Simulation summary

With HSE06, we obtain for LiAgSO₄ [#82] a volume of 14.1 Å³/atom.
As measured, unstrained ZnO (P63mc) has a volume of 11.90 Å³/atom (293 K, diffraction). With LDA, we obtain for wurtzite ZnO [P63mc] (+2.4% biaxial strain in the (10-10) plane) a volume of 11.6 Å³/atom.
Calculations on Cs₂OsZnC₆N₆ [#225] with r2SCAN yield a volume of 18.7 Å³/atom.
Calculations on GaAl₅P₆ [#25] with PBEsol yield a volume of 20.4 Å³/atom.